First-principles data

1. Ru3WNi2Cu2Al8 (Fmmm): r²SCAN volume 13.2 Å³/atom
2. Co2Ru4Ge2Si (Amm2): GGA-PBEsol volume 12.8 Å³/atom
3. Ta2Nb2Ru5Co intermetallic (Cm): r²SCAN volume 15.0 Å³/atom
4. Ba2PdAu6Si (barium palladium gold silicide) (R-3m): GGA-PBEsol volume 23.4 Å³/atom
5. 4H-SiC (P63mc): r²SCAN volume 10.3 Å³/atom [expt.: SiC (R3m): volume 10.35 Å³/atom (diffraction)]
6. SrPtO3 (strontium platinum oxide) (R-3): HSE volume 13.9 Å³/atom
7. HfWPd2Si2 (hafnium tungsten palladium silicide) (Pmn21): SCAN+rVV10 volume 14.7 Å³/atom
8. NdAlSi2 (P-3m1): r²SCAN volume 20.8 Å³/atom
9. In2ZrBr6 (indium zirconium bromide) (R-3): optB88-vdW volume 32.4 Å³/atom
10. orthorhombic CaF2: HSE volume 12.6 Å³/atom [expt.: CaF2 (Fm-3m): volume 13.59 Å³/atom (298 K, diffraction)]
11. ordered Sn0.25Si1.75C (Cm): GGA-PBEsol volume 13.5 Å³/atom
12. WCo2Pt intermetallic (Cmcm): GGA-PBEsol volume 12.5 Å³/atom
13. AgSn4 (Ccce): vdW-DF volume 28.8 Å³/atom
14. Ba3Pt7Ga2 intermetallic (C2/m): GGA-PBEsol (remark: doubtful: it relaxed to a cell whose proportions differ from the given one's by over 8%) volume 19.8 Å³/atom
15. ordered Hf0.75Ti0.25C (Cmce): r²SCAN volume 12.6 Å³/atom
16. Si2C (P2/m): Tersoff (force field) (remark: doubtful: it relaxed to a cell whose proportions differ from the given one's by over 8%) volume 12.8 Å³/atom
17. BaZnSn (Cmcm): GGA-PBEsol volume 30.4 Å³/atom [expt.: BaZnSn (P63/mmc): volume 31.37 Å³/atom (diffraction)]
18. CsRb3KNaAs2 (P3m1): r²SCAN volume 39.5 Å³/atom
19. LaYAgCu intermetallic (P4mm): r²SCAN volume 24.0 Å³/atom
20. FeRu3Zn12 intermetallic (Amm2): PET-OMat-S (machine-learned potential) volume 13.9 Å³/atom
21. La4N2O3 (C2/m): SevenNet-0+D3(BJ) (machine-learned potential) volume 19.0 Å³/atom
22. YAl3N4 (yttrium aluminum nitride) (Pm-3m): r²SCAN volume 10.3 Å³/atom
23. Sn2Ge8Se5STe4 (Amm2): GGA-PBEsol volume 24.5 Å³/atom
24. BaPb4Te5 (Immm): GGA-PBEsol volume 35.1 Å³/atom
25. Ca2Al3Se6 (calcium aluminum selenide) (C2/m): SG4 volume 22.5 Å³/atom
26. TaMn2Cr3 intermetallic (Amm2): GGA-PBEsol volume 12.0 Å³/atom
27. AgSi2P3 (Cm): r²SCAN volume 19.4 Å³/atom
28. Mg2SbPO6 (Cmcm): HSE volume 12.2 Å³/atom
29. Hf2TiSSe5 (P1): r2SCAN+D3(BJ) volume 23.6 Å³/atom
30. FeSi2 (Fm-3m): LDA volume 12.5 Å³/atom [expt.: FeSi2 (P4/mmm): volume 12.88 Å³/atom (diffraction)]
31. Mo2Ru3Ni (P-6m2): MACE-MPA-0 (machine-learned potential) volume 14.1 Å³/atom
32. Sc6Bi3SbTe2 (C2): r²SCAN volume 26.4 Å³/atom